First-principles data

y-Y2Si2O7, +2.25% shear strain between [001] and [010] | PET-OMat-S (machine-learned potential) | strain-induced change in total energy: 1.571 meV atom⁻¹ | shear stress τ: 1.676 GPa
Nb3TiB4 in Pmm2 | vdW-DF3-opt1 | ΔH_f: -0.83 eV/atom
IrBO3 in R-3c | GGA-PBEsol | median energy of optical excitations: 5.952 eV
Al2Mn2Si in P-3m1 | GGA-PBEsol | volume: 13.8 Å³/atom
SnAsS3 in C2/m | r2SCAN+rVV10 | average distance from the Sn site to its 4 nearest neighbors: 2.409 Å
cubic BiAgCs2Br6, at 4.5 GPa | GGA-PBEsol | hole effective mass (harmonic mean over directions): 0.277 m₀
SnNiAg2 in P3m1 | r²SCAN | volume: 17.5 Å³/atom
VO2 in Cmcm, +1.5% biaxial strain in the (001) plane | GGA-PBEsol | volume: 11.7 Å³/atom; vs expt.: unstrained VO2 (P21/c): volume 9.79 Å³/atom (diffraction)
AlTa2C in P6_3/mmc, at 15 GPa | HSE | volume: 13.4 Å³/atom
Ga2Co4Y2La in C2/m | WC | total magnetic moment per atom: 0.30 μ_B/atom
WMoGeSi3 in P4mm, +2.25% biaxial strain in the (001) plane | optB88-vdW | volume: 14.8 Å³/atom
TaHfScO6 in P-31c | HSE | conduction-band effective mass: 1.12 m₀
In2Sr4C in I4_1/amd | r²SCAN | volume: 32.1 Å³/atom
RhScLiSb in F-43m | SevenNet-0 (machine-learned potential) | G_VRH: 19.47 GPa | isotropic Young's modulus in the Voigt–Reuss–Hill (VRH) scheme: 55.30 GPa | single-crystal elastic constant C11: 122.4 GPa | single-crystal elastic constant C12: 111.3 GPa | single-crystal elastic constant C44: 41.92 GPa | Voigt-Reuss-Hill Poisson ratio ν_VRH: 0.420
Hg2Mg4STe5 in P3m1 | GGA-PBEsol | volume: 25.1 Å³/atom
Sb2O2Se in Immm, at 1 GPa | GGA-PBEsol | density of electronic states g(E) within roughly 0.2 eV on either side of the Fermi level: 0.086 states/eV per atom
Na2LiAsSe4 in I-4 | GGA-PBEsol | ΔH_f: -0.67 eV/atom
Zr3TiSe8 in P-43m | GGA-PBEsol | ΔH_f: -1.04 eV/atom
GaNbTiC in P-6m2 | AM05 | volume: 13.6 Å³/atom
ZrMnCu2S4 in Fmm2 | PBEsol+U | largest local magnetic moment (spin contribution): 4.446 Bohr magnetons
ordered AlSb0.5As0.5 in P-6m2 | HSE | density of electronic states g(E) within roughly 0.4 eV on either side of the Fermi level: 0.258 states/eV per atom
TaSeS in R-3m | r2SCAN+D3(BJ) | density of electronic states g(E) within roughly 0.2 eV on either side of the Fermi level: 0.542 states/eV per atom
PdLaP in P6_3/mmc | WC | density of electronic states g(E) within roughly 0.2 eV on either side of the Fermi level: 0.316 states/eV per atom
ordered Ga0.75Al0.25Se0.75S0.25 in P3m1 | rev-vdW-DF2 | hole effective mass (harmonic mean over directions): 0.351 m₀